Simulation summary

BaSr$_{2}$NiO$_{4}$ in C2/c, #15, at 5 GPa by HSE06 (remark: without LO-TO splitting) → maximum zone-center phonon frequency (no LO-TO splitting) 655 cm^-1
CsRbLi4I6 in C2/m by PET-MAD-S 1.6 (machine-learned potential) → frequency of the lowest Γ-point optical mode (negative values denote imaginary frequencies) -70.31 cm^-1
MgScPdCu in F$\bar{4}$3m, #216 by HSE06 (remark: without LO-TO splitting) → maximum zone-center phonon frequency (no LO-TO splitting) 267 cm^-1
ScIn$_{4}$N$_{5}$ in I$\bar{4}$m2, #119 by MS0 → electron band mass 0.09 m₀
Ba2Au4ZnGaIn2 in C222 by PBEsol+SOC → calculated E$_{g}$ 0.00 eV
Rb2ThBr2I4 in C2/m, at the lattice parameters of Cs2ThBr2I4 by HSE06 → calculated E$_{g}$^dir 4.181 eV
CsH2N in P1 by PBEsol → calculated E$_{g}$ 1.80 eV
AuCu$_{2}$PS$_{4}$ in I$\bar{4}$2m, #121 by r²SCAN → electron band mass 0.19 m₀
RuCu3Al2 in Cmmm by PBEsol → frequency of the lowest Γ-point optical mode (negative values denote imaginary frequencies) 131.8 cm^-1
Mo$_{2}$AuC in R3m, #160 by r²SCAN → electronic DOS in a window of about ±0.2 eV centered on the Fermi energy 0.739 states/eV per atom, avg. Fermi velocity v$_{F}$ 3.311 10⁵ m/s, intraband plasma frequency ω$_{p}$ (isotropic average) 4.354 eV, ω$_{p}$ (basal plane) 4.652 eV, Drude plasma energy ħω_p along the c axis 3.688 eV, bulk resistivity × MFP, directional mean 9.961 10⁻¹⁶ Ω m²
MnCo in Pm$\bar{3}$m, #221, +3.6% biaxial strain in the (110) plane, other dimensions held by r²SCAN → mean nearest-neighbour distance 2.490 Å, shortest center-to-vertex distance in the Co coordination polyhedron 2.490 Å, maximum first-shell Co–neighbour separation r$_{max}$ 2.549 Å
Ca$_{2}$LaTaO$_{6}$ in C2/m, #12 by PBEsol → calculated E$_{g}$^dir 3.618 eV
MgCu$_{4}$Sn in F$\bar{4}$3m, #216 by r²SCAN → a 6.989 Å, ρ$_{calc}$ 7.727 g/cm^3, mean nearest-neighbour distance 2.607 Å; vs experiment: a = 7.042 Å
Cd$_{2}$HgSnS$_{4}$ in Pmm2, #25 by WC → average volume per atom 27.2 Å³/atom
MgCoGe in P4/nmm, #129 by LDA → calculated E$_{g}$ 0.00 eV
PtCd$_{2}$ in Cmcm, #63, on the lattice of PtAg2 by rSCAN → electronic DOS in a window of about ±0.2 eV centered on the Fermi energy 0.294 states/eV per atom